Simulation summary

Calculations on KCuH3 (space group I4/mcm) (-1.2% uniaxial strain along [110]) with PET-OMat-S+D3(BJ) (machine-learned potential) yield a lowest zone-center optical phonon frequency (negative if imaginary) of 102.3 1/cm. With LDA, we obtain for wurtzite ZnSe a lowest zone-center optical phonon frequency (negative if imaginary) of 52.74 1/cm. Calculations on Sn2GeSi (space group P3m1) (+0.75% biaxial strain in the (0001) plane) with PET-OMAD-S (machine-learned potential) yield a lowest zone-center optical phonon frequency (negative if imaginary) of 43.74 1/cm. With PBEsol, we obtain for rhombohedral TaNb2C3 (space group R32, No. 155) a lowest zone-center optical phonon frequency (negative if imaginary) of 160.2 1/cm. Calculations on monoclinic ordered Zr0.25Ti0.75O2 (space group P2, No. 3) with MACE-MPA-0 (machine-learned potential) yield a lowest zone-center optical phonon frequency (negative if imaginary) of 76.20 1/cm. Calculations on Mg3Sb2 (space group P-3m1) (-0.5% biaxial strain in the (11-20) plane) with r²SCAN yield a lowest zone-center optical phonon frequency (negative if imaginary) of 77.79 1/cm. Calculations on tetragonal TaWMo2Si8 (space group I-4m2, No. 119) with PET-OMAD-S (machine-learned potential) yield a lowest zone-center optical phonon frequency (negative if imaginary) of 136.8 1/cm. With SevenNet-0 (machine-learned potential), we obtain for tetragonal CsRbGe2Br6 (space group P4/mmm, No. 123) a lowest zone-center optical phonon frequency (negative if imaginary) of -105.0 1/cm. With PBE+D3(BJ), we obtain for trigonal CdHgSeTe (space group P3m1, No. 156) (under uniaxial strain of -1.5% in the [0001] direction, other dimensions fixed) a lowest zone-center optical phonon frequency (negative if imaginary) of 12.69 1/cm. With PET-OMAD-S (machine-learned potential), we obtain for Pb4GeSe3Te2 (space group Cm) a lowest zone-center optical phonon frequency (negative if imaginary) of 23.07 1/cm. Calculations on trigonal WCr7N8 (space group P3m1, No. 156) with PET-OMat-S (machine-learned potential) yield a lowest zone-center optical phonon frequency (negative if imaginary) of -102.2 1/cm. With MACE-MPA-0 (machine-learned potential), we obtain for cubic Ag2O (space group Pn-3m) a lowest zone-center optical phonon frequency (negative if imaginary) of 29.05 1/cm. Calculations on trigonal LaScO3 (space group P3m1, No. 156) with PW91 yield a lowest zone-center optical phonon frequency (negative if imaginary) of 125.2 1/cm, a one-third of the trace of the high-frequency dielectric tensor of 4.954, a zero-frequency electronic refractive index (directional average) of 2.226 and a Δn (ne − no) of -0.052. Experimentally, LaScO3 (Pnma) has a refractive index of 2.15 (film, ellipsometry at 400 nm). With PBEsol, we obtain for orthorhombic SnGeSi4 (space group Imm2, No. 44) (biaxially strained by -2.25% in the (001) plane, cell otherwise fixed) a lowest zone-center optical phonon frequency (negative if imaginary) of 63.16 1/cm. Calculations on orthorhombic Fe2CoPdB2 (space group Pma2, No. 28) with PET-OMat-S (machine-learned potential) yield a lowest zone-center optical phonon frequency (negative if imaginary) of -161.4 1/cm. Calculations on Ca4Te3Se (space group Pm-3m) with PBEsol yield a lowest zone-center optical phonon frequency (negative if imaginary) of 55.45 1/cm, a one-third of the trace of the high-frequency dielectric tensor of 6.706, a zero-frequency electronic refractive index (directional average) of 2.590 and a Δn (ne − no) of 0.000. With PET-MAD-S 1.6 (machine-learned potential), we obtain for a freestanding sheet of NbSe2 (under an in-plane biaxial strain of -1.2%) a lowest zone-center optical phonon frequency (negative if imaginary) of 111.8 1/cm. Calculations on monoclinic InAlGaSb3 (space group Cm, No. 8) with PET-MAD-S 1.6 (machine-learned potential) yield a lowest zone-center optical phonon frequency (negative if imaginary) of 37.70 1/cm. With PBEsol, we obtain for trigonal Cu2GaAlO4 (space group P-3m1, No. 164) (-1% uniaxial deformation along [11-20]) a lowest zone-center optical phonon frequency (negative if imaginary) of 61.07 1/cm, a one-third of the trace of the high-frequency dielectric tensor of 5.811 and a zero-frequency electronic refractive index (directional average) of 2.411. With GFN1-xTB (tight binding), we obtain for hexagonal Ni6MoSi6 (space group P6/mmm, No. 191) a lowest zone-center optical phonon frequency (negative if imaginary) of -102.0 1/cm. With PET-OMat-S (machine-learned potential), we obtain for GaB2N2P (space group P3m1) a lowest zone-center optical phonon frequency (negative if imaginary) of 108.8 1/cm. Calculations on monoclinic HfZr2SiO8 (space group C2/m, No. 12) with PBEsol yield a lowest zone-center optical phonon frequency (negative if imaginary) of 35.39 1/cm, a one-third of the trace of the high-frequency dielectric tensor of 4.838 and a zero-frequency electronic refractive index (directional average) of 2.200. Calculations on hexagonal Rb3As (+2% isotropic strain within the (0001) plane) with PBE yield a lowest zone-center optical phonon frequency (negative if imaginary) of 32.13 1/cm. With MACE-MPA-0 (machine-learned potential), we obtain for tetragonal HfAu2 (space group I4/mmm, No. 139) (pressure: 8 GPa) a lowest zone-center optical phonon frequency (negative if imaginary) of 114.2 1/cm.